DFT results

Q: What does r2SCAN meta-GGA give for BaGdCo2O5 (P4/mmm)?
A: The atomic volume is 12.7 A^3/atom.

Q: What does r2SCANh give for CsF (P63/mmc)?
A: The net spin moment is 0.00 μB per atom.

Q: What does r2SCAN meta-GGA give for NaCo2B2 (I4/mmm)?
A: The formation enthalpy is 0.01 eV per atom.

Q: What does DFT (PBE) give for ω-WB2?
A: The theoretical density is 12.31 g cm⁻³, the energy above the lowest-energy combination of other phases is 31 meV atom⁻¹, the cohesive energy Ec is 7.30 eV per atom and the DOS at EF is 0.27 per eV per atom.
Experimentally, WB2 (hexagonal) has a density of 12.75 g/cm³.

Q: What does r2SCAN meta-GGA give for Na6Fe4O9 (P-1)?
A: The atomic volume is 13.1 A^3/atom.

Q: What does r2SCAN+rVV10 give for Ti2SbTe2 (R-3m)?
A: The formation enthalpy is -0.67 eV per atom.

Q: What does PBEsol+DMFT at 600 K with a fixed double counting give for LuMn2 (Cmcm) (double counting: fixed, kelvin: 600)?
A: The proportion of states on the magnetic ions at the poorer edge of the DMFT band gap, defined as 0 if the gap is absent or set by a broad band is 0.0 % and the mean persistent Mn moment (DMFT) is 2.9 μB.

Q: What does DFT (PBE) give for Heusler TiMnCo2 (Fm-3m)?
A: The atomic volume is 12.5 A^3/atom.

Task: estimate the r2SCAN meta-GGA result for V2O5 (Cc).
Answer: theoretical Eg^dir 3.21 eV
Experimentally, V2O5 (Pmmn) has a smallest direct gap of 2.3 eV (powder, diffuse reflectance).

Q: What does DFT (PBE) give for FeCoB4 (P21/m)?
A: The maximum on-site magnetic moment is 0.28 μB, the Js is 0.16 T, the absolute spin polarisation at the Fermi level is 24 % and the energy of the lowest non-ferromagnetic order relative to the ferromagnetic state is 2 meV per magnetic atom.

Q: What does r2SCAN+rVV10 give for KCr2O4 (P21/m)?
A: The formation enthalpy is -2.30 eV per atom.

Q: What does HSE06 hybrid DFT give for Ba3HgTa2O9 (P-3m1)?
A: The net spin moment is 0.00 μB per atom.